Computed values

DFT-HSE06 gives half-Heusler CoSbTi an orientation-averaged shear modulus G of 87.6 GPa, an E (polycrystalline average) of 223 GPa, an aggregate Poisson's ratio of 0.273, an elastic tensor component C11 of 305 GPa, an elastic tensor component C12 of 93.2 GPa and an elastic tensor component C13 of 93.2 GPa. In experiments on CoSbTi (F-43m), the Young's modulus is 196 GPa (sound velocities). HSEsol gives calcite CCaO3 an orientation-averaged shear modulus G of 34.8 GPa, an E (polycrystalline average) of 91.8 GPa, an aggregate Poisson's ratio of 0.319, an elastic tensor component C11 of 164 GPa, an elastic tensor component C12 of 66.5 GPa and an elastic tensor component C13 of 61.4 GPa. Measurements on CCaO3 (R-3c) find a shear modulus of 32 GPa (295 K, Voigt-Reuss-Hill average of measured elastic constants), a Young's modulus of 88.3 GPa (polycrystal, pressed powder compact, 8 um particles, extrapolated to zero porosity, beam bending), a Poisson's ratio of 0.32 (calcite), a C11 of 137.4 GPa (calcite, single crystal, 298 K), a C12 of 53.9 GPa (calcite) and a C13 of 50.76 GPa (calcite, single crystal, 298 K).